Computed values

| compound | symmetry | case | experiment | method | remark | result |
|---|---|---|---|---|---|---|
| intermetallic BaPtNiAl5 | Imm2 | - | - | r²SCAN | - | formation energy -0.68 eV per atom |
| As2GaIn2P | Imm2 | - | - | r²SCAN | without LO-TO splitting | highest zone-center phonon frequency 324 cm⁻¹ |
| intermetallic Ir3Fe3Cu2 | Cmmm | - | - | HSE06 | - | net magnetic moment 1.58 μB per atom |
| HfSe2Te2Zr | P2/m | +1.5% uniaxial strain along [100] | - | rev-vdW-DF2 | - | volume 28.8 Å³ per atom |
| C7H8N4Te | P21 | -3% biaxial strain in the (010) plane | - | LAK | doubtful | hole mass (harmonic mean over directions) 4.530 m_e |
| Cu4CoSi2S7 | C2 | - | - | mBJ | not the ground state | net magnetic moment 0.21 μB per atom |
| barium selenide BaSe | P63/mmc | - | BaSe (phase not stated): band gap = 3.42 eV (2 K, indirect, X-Γ) | TPSSh | - | calculated band gap 3.09 eV |
| MgCd2Sn2S5 | R-3m | - | - | HSE06 | - | calculated band gap 0.83 eV |
| C6H5FN2 | P-1 | at 4 GPa | - | LDA | doubtful | hole mass (harmonic mean over directions) 4.052 m_e |
| Al2AsP | Pmn21 | +1.2% uniaxial strain along [010] | - | GFN1-xTB (tight binding) | - | energy relative to the unstrained cell 0.874 meV/atom; uniaxial stress, positive in tension 1.095 GPa |
| lanthanum yttrium indium sulfide La2YIn3S6 | C2/m | +2.25% biaxial strain in the (010) plane | - | r²SCAN | doubtful | mean electron effective mass 1.84 electron masses |
| rhombohedral Bi2Te3 | - | +2.4% uniaxial strain along [0001] | unstrained Bi2Te3 (R-3m): smallest direct gap = 0.18 eV | r²SCAN+D3(BJ) | - | calculated smallest direct gap 0.861 eV |
| C6H8N8O8 | C2/m | - | - | LDA | - | hole mass (harmonic mean over directions) 1.399 m_e |
| intermetallic La4Pd3Rh | P-1 | - | - | WC | - | calculated band gap 0.00 eV |
| Ba2ZnAl | Imm2 | -1.5% biaxial strain in the (100) plane | - | HSE06 | doubtful: the k-mesh, or the interpolation on it, may be too coarse | density of states within about 0.2 eV of the Fermi level 0.525 states/eV per atom; mean Fermi velocity 4.354 10⁵ m/s; energy relative to the unstrained cell 2.937 meV/atom |
| intermetallic TiWNi2Al4 | Pmm2 | - | - | r²SCAN-L | - | density of states within about 0.2 eV of the Fermi level 0.626 states/eV per atom |
| intermetallic MoPt3 | Pm-3m | +1.5% biaxial strain in the (001) plane | - | AM05 | doubtful | mean Fermi velocity 2.891 10⁵ m/s |
| AsB2P | P3m1 | +1.2% biaxial strain in the (0001) plane | - | PBEsol | - | lowest optical phonon at the zone centre (negative if imaginary) 168.4 cm⁻¹; mean electronic relative permittivity 9.522; long-wavelength refractive index (mean over directions) 3.086; birefringence (extraordinary less ordinary index) 0.083 |
| lanthanum gold silver silicide La2AuAgSi2 | P-6m2 | - | - | HSE06 | - | density of states within about 0.2 eV of the Fermi level 0.328 states/eV per atom |
| molybdenum cadmium carbide Mo2CdC | R3m | - | - | GAM | - | formation energy 0.26 eV per atom |
| In4N3P | Pm | - | - | MS0 | - | volume 18.0 Å³ per atom |
| Al2Fe2Ir2MnTi | I-4 | - | - | PBEsol | - | density 10.70 g/cm³; mean distance to the nearest neighbour 2.522 Å; lattice constant a 5.874 Å; lattice constant c 11.75 Å |
| lead tantalum oxide Pb2TaO4 | I4/mmm | - | - | HSE03 | - | density of states within about 0.2 eV of the Fermi level 0.356 states/eV per atom |
| Mo3S4Te2 | P-3m1 | - | - | rev-vdW-DF2 | - | formation energy -0.53 eV per atom |
| intermetallic FeIr4Ni4 | I4/mmm | - | - | PBEsol+DMFT | - | largest lasting moment of a d shell in the paramagnet 2.045 μB; largest instantaneous moment of a d shell 2.445 μB |
| GeO6Sn2Zn3 | P4mm | at 3 GPa | - | HSE06 | - | calculated smallest direct gap 2.461 eV |
| wurtzite CdTe | - | - | CdTe (F-43m): highest zone-centre phonon = 141 cm⁻¹ (Raman scattering) | r²SCAN | without LO-TO splitting | highest zone-center phonon frequency 143 cm⁻¹ |
| hafnium niobium tungsten nitride Hf4NbWN6 | Amm2 | - | - | rMS-RPBEl | - | density of states within about 0.4 eV of the Fermi level 0.310 states/eV per atom |
| sodium actinium lead sulfide NaAcPb2S4 | Cccm | - | - | PBEsol | - | energy relative to the I4/mmm order 22.16 meV/atom |
| SSeTi | - | 2D sheet, +4% uniaxial strain in its plane, at right angles to a shortest lattice vector, other dimensions held | - | SevenNet-l3i5 (machine-learned potential) | without LO-TO splitting | highest zone-center phonon frequency 338 cm⁻¹ |
| strontium manganese phosphide SrMnP | P4/nmm | at 3 GPa | - | PBEsol+DMFT | - | largest lasting moment of a d shell in the paramagnet 1.501 μB; largest instantaneous moment of a d shell 2.355 μB; mass enhancement of the quasiparticles 2.957 |
| C2N2TaW3 | Cm | -1.6% uniaxial strain along [001] | - | optB88-vdW | - | density of states within about 0.2 eV of the Fermi level 0.214 states/eV per atom |